DFT results

TiGeSi (space group F222) | GGA-PBE | near-Fermi-level density of states (DOS, window half-width ≈ 0.2 eV): 0.374 states/eV per atom
rock-salt TiN (space group Fm-3m) | GGA-PBEsol | incompressibility: 302 GPa; vs experimental value: bulk modulus = 325 GPa (cubic)
thallium bismuth selenide (space group R-3m, rhombohedral) | GGA-PBEsol | volume: 28.6 Å3/atom
Bi₂FeO₆Ru (space group R3, rhombohedral), -3% biaxial strain in the (11-20) plane, other dimensions held | SevenNet-0 (machine-learned potential) | strain-induced change in total energy: 11.77 meV/atom | mean biaxial stress (tension positive): -4.642 GPa
CuAu-ordered AsGa₂P, +1% biaxial strain in the (001) plane | GGA-PBEsol | calculated direct gap Eg,dir: 0.556 eV; vs experimental value: GaP0.5As0.5 (alloy, F-43m): smallest direct gap = 2.04 eV (polycrystal, 1e+17 carriers per cm³, 300 K, electroreflectance)
Be₃Cd₃S₅Se (space group P3m1, trigonal), -1% uniaxial strain along [0001] | PET-MAD-S 1.6 (machine-learned potential) | strain-induced change in total energy: 0.876 meV/atom | applied uniaxial stress (σ > 0 for tension): -1.373 GPa
Ge₆SiSn₅ (space group P31m, trigonal), +2% biaxial strain in the (0001) plane | r²SCAN (remark: doubtful) | strain-induced change in total energy: 9.084 meV/atom
LuRu3B2 (space group P6/mmm), +1.5% biaxial strain in the (0001) plane | LDA | near-Fermi-level density of states (DOS, window half-width ≈ 0.2 eV): 0.637 states/eV per atom
As₂Bi₂Nb₃Ta (space group Cm, monoclinic) | GGA-PBE | near-Fermi-level density of states (DOS, window half-width ≈ 0.2 eV): 0.303 states/eV per atom
MoS₆Se₂W₃ (space group P3m1, trigonal), +1.5% uniaxial strain along [11-20] | GFN1-xTB (tight binding) | electron effective mass: 0.85 m_e
indium monotelluride (space group Immm, orthorhombic) | GGA-PBEsol | volume: 29.0 Å3/atom; vs experimental value: InTe (Fm-3m): volume = 29.22 Å³/atom (diffraction)
C₃GeSn₄ (space group P-4m2, tetragonal) | r²SCAN | volume: 18.8 Å3/atom
barium manganese fluoride (space group Cmc2₁, orthorhombic), spins ferromagnetic | LDA+U | max. atomic spin moment ms: 4.540 Bohr magnetons; vs experimental value: BaMnF4 (Cmc21): ordered moment = 4.8 μB (for Mn, neutron diffraction)
alpha-lithium aluminum oxide (space group R-3m, rhombohedral), at 3 GPa | PBE+D3 | volume: 7.9 Å3/atom; vs experimental value: LiAlO2 (P41212) at ambient pressure: volume = 10.43 Å³/atom (345 K, diffraction)
FePdNi2 (space group R3m), -2% uniaxial strain along [0001] | EAM (force field) | strain-induced change in total energy: 3.361 meV/atom | applied uniaxial stress (σ > 0 for tension): -4.422 GPa
Nb5Ti3N8 (space group P2/m), -3% uniaxial strain along [010], other dimensions held | GGA-PBEsol | strain-induced change in total energy: 15.91 meV/atom | applied uniaxial stress (σ > 0 for tension): -17.08 GPa